{"formula": "gallium(III) nitride", "sg": "P6_3/mmc, no. 194", "xc": "LDA", "formation energy [eV per atom]": -0.21, "expt.": "GaN (P63mc): formation enthalpy -130 kJ/mol (a quantity whose measured values have been debated)"}
{"formula": "RuAsP", "sg": "Pmn2_1, no. 31", "xc": "r2SCAN", "remark": "doubtful: it includes the strain energy of another functional's geometry", "formation energy [eV per atom]": -0.56}
{"formula": "Pd2InP", "sg": "Pmn21", "xc": "PET-OMAD-S (machine-learned potential)", "formation energy [eV per atom]": -0.50}
{"formula": "NbVS4", "sg": "Cmmm, no. 65", "xc": "PBEsol", "formation energy [eV per atom]": -0.90}